compound & symmetry & system & experimental value & theory & theoretical band gap [eV] \\
\hline
HfTiO4 & I41md & - & HfTiO4 (orthorhombic, Pbcn): optical gap = 3.42 eV (nanostructure, nanocrystalline sputtered film, allowed indirect transition, optical transmission) & LAK & 2.93 \\
boron nitride & - & (10-10)-cut slab, with a thickness of about 9 Å & - & PBE0@PBE & 5.95 \\
(001) gallium bismide surface & P4/nmm, No. 129 & slab thickness = 9.4 Å & - & PBEsol & 0.00 \\
WMoTe3S & - & two-dimensional structure & - & HSE06 & 1.56 \\
LaYO2H2 & P4/nmm, No. 129 & - & - & PBE0@PBE & 4.26 \\
rock-salt MgSe & Fm-3m & (001) surface, 10.9 Å film & bulk MgSe (zincblende, F-43m): band gap = 4.0 eV & revPBE & 2.11 \\
(001) Ta2NbGe6 surface & C222, No. 21 & slab thickness = 20.2 Å & - & RPBE & 0.00 \\
cadmium dichloride & R-3m, No. 166 & - & band gap = 6.4 eV (single crystal, near-normal-incidence reflectance) & rVV10 & 3.02 \\